face-centered cubic Tc, substitutional Ru (Ru_Tc), substitution level 1/27 by GGA-PBEsol (remark: doubtful: it includes the strain energy of another functional's geometry) → ΔE_sub 0.06 eV
NbSSe, neutral missing Nb atom (V_Nb) in a sheet, supercell size: 36 atoms by GGA-PBEsol → thickness between the outermost atoms 3.323 angstrom, average outward displacement of the defect's nearest neighbors 0.059 angstrom, maximum host-atom displacement 0.100 angstrom
Ge2BiSbTe4Se in Cm by SevenNet-0 (machine-learned potential) → volume 32.6 Å³/atom
NbW3S8 in Cm, 2D sheet, 1-layer-thick film by PBE+D3(BJ) → density of states within about 0.2 eV of the Fermi energy 0.317 states/eV per atom
ZrTiSi2 in Pmn21 by GGA-PBEsol → ΔH_f -0.92 eV/atom
TaP in P-6m2, Pb substituting for Ta, 1 in 18 by PET-OMAD-S (machine-learned potential) → ΔE_sub 5.05 eV
Bi2Te3 in R-3m, 2D sheet, 1-layer-thick film by PBE+D3(BJ) → ionization potential 5.34 eV [experiment: Bi2Te3 (R-3m): ionisation energy 5.3 eV (photoemission threshold)]
zinc blende AlN by PET-OMat-S+D3(BJ) (machine-learned potential) → volume 10.4 Å³/atom [experiment: AlN (P63mc): volume 10.43 Å³/atom (diffraction)]